Simulation summary

ordered LaCl1.5I1.5 (No. 174)
functional: HSE06
remark: doubtful: it includes the strain energy of another functional's geometry
formation enthalpy: -2.2 eV per atom

LiN3 (lithium azide) (No. 140)
functional: PET-MAD-S 1.6 (machine-learned potential)
formation enthalpy: -0.1 eV per atom
experimental value: LiN3 (C2/m): formation enthalpy = 10.8 kJ/mol (298 K)

MgCdHg2S4 (I-42m)
functional: SOGGA11
formation enthalpy: -0.6 eV per atom

Y2NiPtC (P4/mmm)
functional: PBEsol
formation enthalpy: -0.7 eV per atom

AlCuIrTi (No. 216)
functional: r2SCAN
formation enthalpy: -0.7 eV per atom

CoReB2 (No. 38)
functional: HSE06
formation enthalpy: -0.1 eV per atom

InVHf2 (No. 123)
functional: SCAN+rVV10
formation enthalpy: -0.2 eV per atom

NiVAs (No. 189)
functional: MACE-MPA-0 (machine-learned potential)
formation enthalpy: -0.4 eV per atom

ScPS2Se2 (No. 5)
functional: HSE06
remark: doubtful: it includes the strain energy of another functional's geometry
formation enthalpy: -0.9 eV per atom

BiSbGeO5 (Cm)
functional: PBEsol
formation enthalpy: -1.5 eV per atom

AuTa4C2S (No. 187)
functional: LDA
formation enthalpy: -0.7 eV per atom

ordered SrMg0.5Cd1.5InSn (No. 5)
functional: r2SCAN
formation enthalpy: -0.4 eV per atom

SrLi4P2 (No. 166)
functional: PBEsol
formation enthalpy: -0.9 eV per atom

MgCu2SiTe4 (I-42m)
functional: PET-OMAD-S (machine-learned potential)
formation enthalpy: -0.2 eV per atom

WZr2Si6 (No. 21)
functional: SevenNet-0 (machine-learned potential)
formation enthalpy: -0.5 eV per atom

Cs5ClI4 (Immm)
functional: MACE-MPA-0 (machine-learned potential)
formation enthalpy: -1.8 eV per atom

ScYCSe (No. 186)
functional: PBEsol
formation enthalpy: -1.2 eV per atom

ordered MnCo2Al1.5In1.5 (No. 139)
functional: HSE06
remark: doubtful
formation enthalpy: -0.1 eV per atom

ZnPtSr (No. 187)
functional: PBEsol
formation enthalpy: -0.6 eV per atom

Ru2YAsSi (No. 107)
functional: PBEsol
formation enthalpy: -0.9 eV per atom

Pb2GeSi7 (Imm2)
functional: PET-OMAD-S (machine-learned potential)
formation enthalpy: 0.2 eV per atom

Sn2PdCo (No. 164)
functional: PET-OMat-S (machine-learned potential)
formation enthalpy: -0.3 eV per atom

ordered Sb2Te2Se0.5S0.5 (No. 10)
functional: r2SCAN+rVV10
formation enthalpy: -0.2 eV per atom

Al9IrMo2 (No. 149)
functional: AM05
formation enthalpy: -0.3 eV per atom

Ti4Al3 (P6/mmm)
functional: TM
formation enthalpy: -0.4 eV per atom

Ta3N5 (Cmcm)
functional: HSE06
formation enthalpy: -1.1 eV per atom
experimental value: formation enthalpy = -849.8 kJ/mol, or -1.101 eV/atom (powder, high-temperature oxide melt drop solution calorimetry)

InZnIrZr (No. 216)
functional: TM
formation enthalpy: -0.5 eV per atom

Y2SiSe (No. 141)
functional: PBEsol
formation enthalpy: -1.4 eV per atom

MgZn4SeS2Te2 (Cm)
functional: HSE06
formation enthalpy: -0.9 eV per atom

Rb2TeSOF4 (Cm)
functional: r2SCAN+D4
formation enthalpy: -2.0 eV per atom

NbV2ZrN4 (No. 123)
functional: SevenNet-0 (machine-learned potential)
remark: not the ground state
formation enthalpy: -1.1 eV per atom

Ca2BaAs2 (No. 164)
functional: PET-MAD-S 1.6+D3(BJ) (machine-learned potential)
formation enthalpy: -1.4 eV per atom